Simulation summary

When MgHgGe2As4 [I-4] is calculated with GAM, the average volume per atom is 27.0 Å^3/atom.
We ran PBEsol on tetragonal Au2GaAsSe4 [I-4] (remark: doubtful: the gap is so narrow that the bands may be inverted) and found that its hole effective mass (harmonic mean over directions) is 0.475 mₑ.
We ran LDA on orthorhombic Sc2Se3 [Pnma] (remark: doubtful: it includes the strain energy of another functional's geometry) and found that its formation energy is -1.76 eV per atom.
We ran LDA on Zr6CSb [R-3] and found that its average volume per atom is 19.8 Å^3/atom.
We ran r2SCAN on cubic FeGa12 [Im-3] and found that its electronic density of states near the Fermi level (within about 0.4 eV) is 0.350 states/eV per atom.
We ran SevenNet-0 (machine-learned potential) on tetragonal Zr8C4O [P-4m2] and found that its softest optical mode frequency at q = 0 (negative if unstable) is 88.99 1/cm.
We ran PET-OMat-S (machine-learned potential) on tetragonal Pb4HgS3Se2 [I4mm] and found that its G_VRH is 19.68 GPa, its E_VRH is 50.12 GPa, its elastic modulus C11 is 80.50 GPa, its elastic modulus C12 is 45.75 GPa, its elastic modulus C13 is 18.06 GPa and its elastic modulus C33 is 40.60 GPa.
We ran rev-vdW-DF2 on TlI-type SnS ([010] axis strained uniaxially by +0.8%) and found that its average volume per atom is 24.3 Å^3/atom. Experiment gives unstrained SnS (Pnma) a volume of 24.54 Å³/atom (diffraction).
We ran rMS-RPBEl on hexagonal Pd2Ga3 [P63/mmc] and found that its formation energy is -0.48 eV per atom.
When tetragonal CaTiO3 [I4/mcm] is calculated with GW (G0W0 from r2SCAN), the computed E_g is 3.96 eV. When CaTiO3 (Pnma) is measured, the band gap is 3.4 eV (n-type).
We ran r2SCAN on orthorhombic Ti3CoPd2Ge3 [Amm2] (biaxially strained by +1% in the (001) plane) and found that its a is 3.766 Å, its b is 11.48 Å, its lattice constant c is 6.259 Å, its ρ_calc is 7.774 g/cm³, its average distance from each atom to its closest neighbor is 2.481 Å and its shortest Ti–X distance (X in the first shell) is 2.653 Å.
When monoclinic Mg4AuCu2Al [C2/m] is calculated with HSE06 (remark: doubtful; without LO-TO splitting), the top zone-centre optical mode is 295 1/cm.